Calculations on V2Ru4ZnSi in P4/mmm (1/1 superlattice) with PET-OMat-S (machine-learned potential) yield a bulk modulus of 240 GPa.
With PBEsol+DMFT, we obtain for MnRuAs2P2 in P2/m (1 + 1 superlattice) a largest lasting moment of a d shell in the paramagnet of 1.278 μB, a largest instantaneous moment of a d shell of 2.185 μB and a mass enhancement of the quasiparticles of 2.598.
With DFT (r2SCAN), we obtain for ZrPdPtGe2 in I-4m2 a density of states within about 0.4 eV of the Fermi level of 0.535 states/eV per atom.
Calculations on Fe3Ir4Cu in P4/mmm with MS-B86bl (remark: not the ground state) yield a density of states within about 0.4 eV of the Fermi level of 0.983 states/eV per atom, a spin polarisation near the Fermi level of 0.64 % and a largest spin moment on one atom of 2.666 μB.
With optPBE-vdW, we obtain for CaCuAuSn2 in P2/m (1/1 superlattice) (remark: doubtful: it includes the strain energy of another functional's geometry) a formation energy of -0.38 eV/atom.
With DFT-PBEsol, we obtain for Ti3In in Pmmn a volume of 17.5 Å³/atom.
Calculations on HfPdNiZn in F-43m with hybrid DFT (HSE06) (remark: doubtful: it includes the strain energy of another functional's geometry) yield a formation energy of -0.57 eV/atom.
Calculations on SrPbBr in R-3m with SevenNet-l3i5 (machine-learned potential) yield an elastic constant C44 of 13.84 GPa, a highest zone-centre vibration of the computed cell of 123.5 cm⁻¹, a Poisson's ratio (Hill average) of 0.407, a longitudinal speed of sound in a polycrystal of 2.396 km/s, a transverse speed of sound in a polycrystal of 0.947 km/s and an elastic Debye temperature of 97.36 K.
Calculations on SrZnPF in P4/nmm with DFT (r2SCAN) yield a volume of 18.2 Å³/atom. Experiment gives it a volume of 18.31 Å³/atom (diffraction).
Calculations on SrCaMg2Cu4 in P4/mmm (2/2 superlattice) with DFT (r2SCAN) yield a density of 4.528 g/cm³, a mean distance to the nearest neighbour of 2.729 Å, a mean distance from Ca to its 14 nearest neighbours of 3.235 Å and a mean distance from Sr to its 14 nearest neighbours of 3.341 Å.
Calculations on MgZnS2 in P3m1 (1/1 superlattice) with hybrid DFT (HSE06) yield a hole mass (harmonic mean over directions) of 0.536 m_e, a shear modulus (Hill average) of 25.53 GPa, a Young's modulus (Hill average) of 67.86 GPa, a Poisson's ratio (Hill average) of 0.329, a longitudinal speed of sound in a polycrystal of 5.785 km/s and a transverse speed of sound in a polycrystal of 2.921 km/s.
Calculations on CaRhO in P42/mmc with SevenNet-l3i5 (machine-learned potential) yield a formation energy of -1.13 eV/atom.
With AM05, we obtain for Y2Co3RuSi2Ge2 in Pmm2 (1/1 superlattice) (remark: doubtful) a net magnetic moment of 0.02 μB/atom.
Calculations on MgPb2SnS4 in C2/m with MACE-MPA-0 (machine-learned potential) yield a shear modulus (Hill average) of 23.82 GPa, a Young's modulus (Hill average) of 61.29 GPa, a highest zone-centre vibration of the computed cell of 244.4 cm⁻¹, a Poisson's ratio (Hill average) of 0.286, a longitudinal speed of sound in a polycrystal of 3.688 km/s and a transverse speed of sound in a polycrystal of 2.018 km/s.
Calculations on Hg2SeS in P-4m2 (1/1 superlattice) with Stillinger-Weber (force field) yield a volume of 26.6 Å³/atom.
With r²SCAN+D3(BJ)-ATM+SOC, we obtain for Mo3W3Si2 in R-3 (2/2 superlattice) a density of states within about 0.4 eV of the Fermi level of 0.431 states/eV per atom.